DFT results

## rutile-type SiO₂
DFT (r2SCAN) results
remark: doubtful: it includes the strain energy of another functional's geometry
energy of formation: -2.92 eV/atom
expt.: formation enthalpy = -874.4 kJ/mol, or -3.0207 eV/atom (stishovite, 298 K)

## CuBiS₂ (space group P3m1)
rSCAN results
calculated band gap: 0.00 eV
expt.: CuBiS2 (Pnma): band gap = 1.65 eV (approximate value)

## SnSi4CGe4 (space group Cm), +0.8% biaxial strain in the (001) plane
DFT (r2SCAN) results
density of states within about 0.2 eV of the Fermi level: 0.074 states/eV per atom
energy relative to the unstrained cell: 1.339 meV/atom
mean in-plane stress, positive in tension: 1.396 GPa

## CaCdMo₂O₈ (space group I-4)
SevenNet-l3i5 (machine-learned potential) results
lowest optical phonon at the zone centre (negative if imaginary): 90.07 cm⁻¹

## TiSn3Se8 (space group R-3m)
DFT (r2SCAN) results
energy of formation: -0.59 eV/atom

## NiO (space group Fm-3m), under biaxial strain of -2.4% in the (001) plane
LDA (VWN) results
remark: doubtful
calculated band gap: 0.00 eV
expt.: unstrained NiO (rock salt, Fm-3m): band gap = 3.7 eV

## WZ InP
DFT (LDA) results
calculated smallest direct gap: 0.632 eV
expt.: InP (P63mc): band gap = 1.42 eV (nanostructure, 300 K, photoluminescence)

## CsCl-type LiHg (space group Pm-3m)
PET-OMAD-S (machine-learned potential) results
longitudinal speed of sound in a polycrystal: 2.450 km/s
transverse speed of sound in a polycrystal: 1.293 km/s
elastic Debye temperature: 166.7 K

## Al₃PSb₂ (space group Imm2), cell parameters taken from Ga₃PSb₂
PET-OMat-S (machine-learned potential) results
bulk modulus: 58 GPa

## VOF (space group Pnma)
MACE-MPA-0 (machine-learned potential) results
energy relative to the R-3 structure: 2.47 meV/atom

## NaMg14V (space group P-6m2), +1.6% biaxial strain in the (0001) plane
DFT-PBEsol results
lattice constant a: 6.439 Å
lattice constant c: 10.16 Å
density: 1.885 g/cm³
mean distance to the nearest neighbour: 3.084 Å
shortest distance from Mg to its first shell of neighbours: 3.033 Å
longest distance from Mg to its first shell of neighbours: 3.269 Å

## ordered Bi₂Se₁.₅Te₁.₅, two-dimensional (2D) nanosheet
PBE+D4 results
ionization energy: 5.66 eV

## MgAgAs-type LuNiSb
PET-OMat-S (machine-learned potential) results
shear modulus (Hill average): 67.90 GPa
Young's modulus (Hill average): 166.3 GPa
elastic constant C11: 203.3 GPa
elastic constant C12: 49.43 GPa
elastic constant C44: 62.47 GPa
Poisson's ratio (Hill average): 0.225

## Pb₂BiVO₆ (space group Amm2)
WC results
mean electron mass: 0.73 m_e

## KLiH₂S₂ (space group P-4m2), under 4 GPa
PET-OMAD-S (machine-learned potential) results
remark: without LO-TO splitting
top optical phonon: 2499 cm-1

## K5LiSe3 (space group P-62m)
DFT (r2SCAN) results
remark: doubtful
hole mass (harmonic mean over directions): 2.481 m_e

## Pb₃Si₅ (space group Pmm2), under biaxial strain of -2% in the (001) plane
DFT-PBE results
volume: 27.0 Å³/atom

## Sr₂NbTiO₆ (space group P4/mmm)
DFT-PBE results
energy of formation: -3.14 eV/atom

## RuNi5Cu2Al8 (space group Cmmm)
DFT-PBEsol results
volume: 12.2 Å³/atom

## Co₂MnGe (space group Fm-3m)
DFT-PBEsol results
volume: 11.4 Å³/atom

## PbHfO₃ (space group R3m), under biaxial strain of +2% in the (0001) plane
DFT-PBE results
volume: 15.0 Å³/atom
expt.: unstrained PbHfO3 (Pbam): volume = 14.12 Å³/atom (diffraction)

## arsenopyrite FeAsS, under biaxial strain of -4.5% in the (100) plane
DFT-PBE results
remark: doubtful
longest distance from S to its first shell of neighbours: 2.336 Å
strain normal to the (100) plane: 1.739 %

## InGaP2 (space group P3m1), -2.25% biaxial strain in the (10-10) plane, other dimensions held
GFN1-xTB (tight binding) results
energy relative to the unstrained cell: 13.67 meV/atom
mean in-plane stress, positive in tension: -4.253 GPa

## MoReSn2Se8 (space group P3m1)
DFT (LDA) results
calculated band gap: 0.00 eV

## ordered ZrGe₀.₅Si₁.₅ (space group C2/m)
DFT-PBE results
volume: 17.2 Å³/atom

## TaPtSe₄ (space group P2/m), under 3 GPa
PBE+D3(BJ) results
longest distance from Ta to its first shell of neighbours: 2.593 Å
change in volume: -5.941 %

## BaK₂S₂ (space group P-3m1), under uniaxial strain of +1% in the [11-20] direction, other dimensions fixed
r²SCAN+rVV10 results
calculated smallest direct gap: 3.229 eV

## ordered AlAs₀.₅Sb₀.₅ (space group R3m)
SevenNet-l3i5 (machine-learned potential) results
energy of formation: -0.30 eV/atom

## TiSnSi₂O₈ (space group Pmmm)
rigid-ion Morse (force field) results
remark: without LO-TO splitting
top optical phonon: 975 cm-1

## HfMoNi (space group Imma)
SevenNet-0 (machine-learned potential) results
volume: 16.1 Å³/atom

## olivine Mg₂SiO₄, -0.8% [100] uniaxial strain
DFT (r2SCAN) results
mean electron mass: 0.42 m_e

## Ga₅AlN₃Sb₃ (space group Pm)
MACE-MPA-0 (machine-learned potential) results
shear modulus (Hill average): 11.15 GPa
Young's modulus (Hill average): 28.81 GPa